Simulation summary

YAg [#63]; r2SCAN+SOC; atomic volume 24.6 Å3/atom; vs experiment: YAg (Pm-3m): volume = 23.52 Å³/atom (diffraction)